{"formula": "SrY4Ge3Si2O17", "sg": "P2_1/m, monoclinic", "xc": "HSE06", "calculated least direct gap [eV]": 5.67, "density [g/cm³]": 4.41, "energy above competing phases [meV/atom]": 8}
{"formula": "chalcopyrite zinc germanium nitride", "xc": "HSE06", "calculated least direct gap [eV]": 3.02, "calculated band gap with spin-orbit coupling [eV]": 3.02, "density [g/cm³]": 6.08, "energy above competing phases [meV/atom]": 9, "measured": "ZnGeN2 (Pna21): band gap = 3.2 eV (powder, diffuse reflectance at room temperature); ZnGeN2 (orthorhombic, Pna21): band gap = 3.3 eV (direct)"}
{"formula": "FeMoO3", "sg": "R32, rhombohedral", "xc": "r2SCAN+U", "calculated least direct gap [eV]": 1.52, "calculated band gap with spin-orbit coupling [eV]": 1.44}
{"formula": "bismuth ferrite (BiFeO3)", "sg": "Cc, monoclinic", "xc": "r2SCAN+U", "calculated least direct gap [eV]": 2.79}
{"formula": "NaBaTiNbO6", "sg": "Cm, monoclinic", "xc": "HSE06", "calculated least direct gap [eV]": 3.68, "density [g/cm³]": 5.23}
{"formula": "Ag3AuGa4Te8", "sg": "Pc", "xc": "r2SCAN+rVV10", "calculated least direct gap [eV]": 0.56}
{"formula": "hafnium pyrophosphate (HfP2O7)", "sg": "P2_1/c, monoclinic", "xc": "r2SCAN", "calculated least direct gap [eV]": 6.05}
{"formula": "MgVS2", "sg": "P4/mmm, tetragonal", "xc": "HSE06", "calculated least direct gap [eV]": 2.69}
{"formula": "Bi2O(SeO4)2", "sg": "C2/m, monoclinic", "xc": "HSE06", "calculated least direct gap [eV]": 4.48, "calculated band gap with spin-orbit coupling [eV]": 3.80}
{"formula": "TmLuO3", "sg": "R-3", "xc": "HSE06+D3", "remark": "4f levels left out", "calculated least direct gap [eV]": 6.09}
{"formula": "CaCo2O4", "sg": "P-6, hexagonal", "case": "without spin polarization", "xc": "r2SCAN", "calculated least direct gap [eV]": 0.86}
{"formula": "zinc silicate (Zn2SiO4)", "sg": "Fd-3m, cubic", "xc": "r2SCAN", "calculated least direct gap [eV]": 3.34, "measured": "Zn2SiO4 (willemite, R-3): band gap = 5.4 eV"}
{"formula": "RbTlZnSiTe4", "sg": "I222, orthorhombic", "xc": "HSE06", "calculated least direct gap [eV]": 2.35, "calculated band gap with spin-orbit coupling [eV]": 1.93, "density [g/cm³]": 5.63, "energy above competing phases [meV/atom]": 23}
{"formula": "SbSiTe3", "sg": "R-3, rhombohedral", "xc": "HSE06", "calculated least direct gap [eV]": 1.32, "density [g/cm³]": 5.07, "energy above competing phases [meV/atom]": -11, "measured": "band gap = 0.6 eV (powder, optical absorption edge)"}
{"formula": "K2NiF4-type strontium orthotitanate", "xc": "HSE06", "calculated least direct gap [eV]": 3.76, "calculated band gap with spin-orbit coupling [eV]": 3.57, "density [g/cm³]": 5.05, "energy above competing phases [meV/atom]": -11, "measured": "band gap = 3.52 eV (powder, 295 K, diffuse reflectance), density = 4.7 g/cm³"}
{"formula": "ZnSb2O6", "sg": "P42/mnm", "xc": "HSE06", "calculated least direct gap [eV]": 2.77, "measured": "band gap = 3.35 eV (powder, UV-vis diffuse reflectance)"}